Calculations on monoclinic RuTa₆W₃ [P2₁/m, #11] with r2SCAN yield a bulk elastic modulus of 251 GPa.
In the lab, TbFeO3 (Pnma) shows a bulk modulus of 181 GPa (orthorhombic perovskite, powder, synchrotron XRD in diamond anvil cell). Calculations on orthorhombic perovskite terbium orthoferrite with r2SCAN+U yield a bulk elastic modulus of 196 GPa.
With r2SCAN, we obtain for monoclinic ordered Cu₂Hg₀.₆Zn₀.₄GeS₄ [C2, #5] a bulk elastic modulus of 79 GPa.
With r2SCAN, we obtain for hexagonal CsDyO₂ [P6₃/mmc, #194] a bulk elastic modulus of 88 GPa.
With r2SCAN+rVV10, we obtain for trigonal ordered Mg₀.₂Zn₀.₈O [P3m1, #156] a bulk elastic modulus of 148 GPa.
With r2SCAN, we obtain for orthorhombic Ga₉Li₃Zn₂ [Immm, #71] a bulk elastic modulus of 57 GPa.
With r2SCAN+rVV10, we obtain for tetragonal SbTeU [P4/nmm, #129] a bulk elastic modulus of 66 GPa.
With r2SCAN, we obtain for cubic InNNi₃ [Pm3̄m, #221] a bulk elastic modulus of 203 GPa.
Calculations on V5Ge3 [I4/mcm] with r2SCAN yield a bulk elastic modulus of 143 GPa.
With r2SCAN+rVV10, we obtain for tetragonal BeCd₄Se₅ [I4̄, #82] a bulk elastic modulus of 58 GPa.
Calculations on orthorhombic GeTe₃Y₄ [Cmmm, #65] with r2SCAN+rVV10 yield a bulk elastic modulus of 67 GPa.
Calculations on tetragonal Ge₃Ta₅ [I4/mcm, #140] with r2SCAN yield a bulk elastic modulus of 215 GPa.
With r2SCAN, we obtain for orthorhombic AgGaPr [Imm2, #44] a bulk elastic modulus of 71 GPa.
Calculations on ZrTi2Co3 [P-3m1] with r2SCAN yield a bulk elastic modulus of 146 GPa.
Calculations on monoclinic Ba₃Cl₂Ge [C2/m, #12] with r2SCAN+rVV10 yield a bulk elastic modulus of 25 GPa.
Calculations on tetragonal Ag₈Al₄Sr [I4/mmm, #139] with r2SCAN+rVV10 yield a bulk elastic modulus of 94 GPa.